First-principles data

We ran PBE on a (11-20)-oriented surface of AlGaN2 in P3m1 (7.9 Å film) (remark: doubtful: it includes the strain energy of another functional's geometry) and found that its surface energy is 2.01 J/m2.
When a neutral vacancy on the Te sublattice (next to 3 Mn and 1 Zn) in MnZnTe2 in R3m (28-atom cell) is calculated with PBEsol (remark: not the ground state; doubtful), the net spin moment of the cell is 35 μB.
When a (111)-oriented surface of bcc Mo (3.6 Å film) is calculated with PBEsol, the density of states within about 0.2 eV of the Fermi level is 1.872 states/eV per atom.
When Sb2Se3 in Pnma is calculated with PBE0@PBE, the theoretical smallest direct gap is 1.877 eV. In experiments on it, the smallest direct gap is 1.22 eV.
When K4SnSiO6 in P21/m is calculated with r2SCAN (remark: doubtful), the mean electron mass is 0.46 m_e.
We ran PBEsol on orthorhombic ZnSb and found that its theoretical gap between filled and empty levels is 0.047 eV.
We ran PBEsol on the (010) surface of CuSe2 in Pnnm (9.2 Å film) and found that its mean distance to the nearest neighbour is 2.414 Å, its distance between the film's outermost nuclei is 7.687 Å and its shortest distance between two atoms is 2.392 Å.
When a (0001)-oriented surface of A-type La2O3 (6.2 Å film) is calculated with PBE0@PBE, the theoretical band gap is 6.14 eV. Experimentally, bulk La2O3 (P-3m1) has a band gap of 5.4 eV (single crystal, optical absorption edge).
We ran r2SCAN on P substituting for O (next to 1 Hf and 2 Ti) in Hf3Ti3N4O6 in Amm2 (1 in 18) and found that its lattice constant a is 10.19 Å, its lattice constant b is 3.930 Å, its lattice constant c is 10.32 Å and its change in volume per atom is 1.462 %.
When Pt2Si3 in P63/mmc is calculated with PBE, the volume is 16.3 Å³/atom.
We ran MS2 on a (010)-oriented surface of In3P2As in Imm2 (12.8 Å film) and found that its electron affinity is 4.17 eV.
When CoPt in C2/m is calculated with MEAM (force field) (remark: without LO-TO splitting), the top optical phonon is 228 cm-1.
We ran r2SCAN on a neutral vacancy on the Co sublattice (site 2 of 2) in RuCoNi2Ge4 in Pm (32-atom cell, from the pure elements) (remark: doubtful: it includes the strain energy of another functional's geometry) and found that its defect formation energy is 0.71 eV.
When ScGaAl6N8 in P1 is calculated with r2SCAN0 (remark: doubtful: it includes the strain energy of another functional's geometry), the energy of mixing from GaAl3N4 and ScAl3N4 in the Cm structure is 5.244 meV/atom.
When a (11-20)-oriented surface of CdHgZn2S4 in P3m1 (4.0 Å film) is calculated with PBE, the ionization energy is 6.02 eV.
When InGaSe2 in P6_3mc is calculated with PET-OMat-S+D3(BJ) (machine-learned potential), the shear modulus (Hill average) is 15.74 GPa, the Young's modulus (Hill average) is 40.19 GPa, the elastic constant C11 is 72.38 GPa, the elastic constant C12 is 24.50 GPa, the elastic constant C13 is 11.82 GPa and the elastic constant C33 is 42.22 GPa.
When a neutral vacancy on the Si sublattice in Mg2SnSiN4 in I-4 (32-atom cell, from the pure elements) is calculated with PBE, the defect formation energy is 11.39 eV.
When a substitutional Fe impurity at the Ru site in FeSi-type RuSi (6.25% Fe) is calculated with PBE, the lattice constant a is 4.720 Å, the mean distance from the doped site to its 13 nearest neighbours is 2.667 Å and the change in volume per atom is -0.976 %.
We ran PBEsol on a (001)-oriented surface of Ge2Si in C2/c (6.5 Å film, hydrogen-capped) and found that its electron affinity is 3.58 eV.
When TlSe-type TlInS2 in I4/mcm is calculated with HSE06@PBE, the theoretical band gap is 1.42 eV. In experiments on TlInS2 (C2/c), the band gap is 2.2 eV (indirect).
We ran RPBE on a (11-20)-oriented surface of LiGaTe2 in R3m (6.5 Å film) and found that its ionization energy is 5.19 eV.
When a sheet of NbSSe in R3m (2 layers) is calculated with LDA (remark: doubtful), the work function is 6.05 eV.
When a substitutional Cd impurity at the Au site in AgAuO in Cmme (1 in 8) is calculated with PBEsol, the lattice constant a is 6.625 Å, the lattice constant b is 7.688 Å, the lattice constant c is 4.010 Å, the mean distance from the doped site to its 2 nearest neighbours is 2.124 Å and the change in volume per atom is -1.388 %.
When the (001) surface of monoclinic CuF2 in P21/c (9.4 Å film) is calculated with RPBE, the work function is 7.11 eV.
When neutral Be on the Si site in Be2YNbSi2 in P-3m1 (24-atom cell) is calculated with PBE, the density of states within about 0.4 eV of the Fermi level is 0.292 states/eV per atom.
We ran PET-OMat-S+D3(BJ) (machine-learned potential) on a neutral interstitial H atom in SnSi4C5 in R3m (40-atom cell, from the pure elements) and found that its defect formation energy is 0.94 eV.
When 2H-MoTe2 in P63/mmc is calculated with LDA, the hole mass (harmonic mean over directions) is 1.509 m_e.
When a (11-20)-oriented surface of Mg4S2SeTe in P3m1 (8.4 Å film) is calculated with HSE06, the electron affinity is 2.98 eV.
We ran PBEsol on a (110)-oriented surface of NbP in I4_1md (3.5 Å film) and found that its surface energy is 2.41 J/m2.
We ran PBE on a substitutional Sn impurity at the Ge site (site 2 of 2) in Hf6Ni16Ge7 in Fm-3m (1 in 7) (remark: doubtful: it includes the strain energy of another functional's geometry) and found that its substitution energy is 1.26 eV.
We ran PBE on Sn2PbGeSi4O16 in Cm and found that its mean electron mass is 0.31 m_e.
When the (100) surface of Ti2SiGe in C2/m (11.1 Å film) is calculated with PBE, the work function is 3.66 eV.